First-principles data

PtPdSi (Pm), (001) plane strained biaxially by +2.25% by DFT-PBEsol => electronic DOS in a window of about ±0.2 eV centered on the Fermi energy 0.213 states/eV per atom, elastic strain energy 8.603 meV/atom, average in-plane normal stress (+ tensile, − compressive) 3.802 GPa
ordered Ge0.125Si0.875 (I-42m) by PET-MAD-S 1.6 (machine-learned potential) => G_Hill 54.07 GPa, Hill Young's modulus EH 133.8 GPa, elastic constant C11 137.6 GPa, elastic constant C12 58.60 GPa, elastic constant C13 58.39 GPa, elastic constant C33 137.7 GPa
cubic Laves phase yttrium dialuminide by DFT-PBEsol => volume per atom 20.1 Å3/atom
CdZnGe2O6 (R3), on the lattice of CdZnHf2O6 by DFT-PBEsol => mean NN distance 1.987 Å, ⟨dNN⟩ (Ge site, 6-fold coordination) 1.996 Å
ordered In0.5Ga0.5N (P3m1), -1.5% strain along the [11-20] axis, no transverse cell relaxation by GW (G0W0 from PBE) => calculated band gap 0.88 eV; vs experimental value: In0.5Ga0.5N (alloy, wurtzite, P63mc): band gap = 1.75 eV (film, 295 K, optical absorption)
Cu3Au-type TiPt3 by DFT-PBEsol (remark: doubtful: the average over energy may be far from the value at the Fermi level itself, and can even change the other way) => electronic DOS in a window of about ±0.2 eV centered on the Fermi energy 0.424 states/eV per atom
RhCoCuNi (C2) by AM05 => electronic DOS in a window of about ±0.4 eV centered on the Fermi energy 1.333 states/eV per atom, near-EF spin polarization -46.98 %, largest local magnetic moment (spin contribution) 1.853 μB
CaSrSn2O6 (Fm-3m) by PW91 (remark: doubtful) => direction-averaged hole mass mh (harmonic mean) 1.031 m_0